CaBi2O4 [C2/m], at 300 K / r2SCAN / median heat-carrier MFP: 14 nm / median vg of heat-carrying phonons: 2.2 km/s / κ-weighted median phonon relaxation time: 7.0 ps
monoclinic Cu6Sn5 / r2SCAN / mean coefficient of linear thermal expansion at 100 K: 14.1 ppm/°C / mean coefficient of linear thermal expansion at 200 K: 17.4 ppm/°C / mean coefficient of linear thermal expansion at 300 K: 18.1 ppm/°C / mean coefficient of linear thermal expansion at 400 K: 18.4 ppm/°C / mean coefficient of linear thermal expansion at 500 K: 18.6 ppm/°C / mean coefficient of linear thermal expansion at 700 K: 18.7 ppm/°C; vs measured: linear thermal expansion coefficient = 16.3 10⁻⁶/K (polycrystal, 293 K, push-rod dilatometry from -50 to 200 C)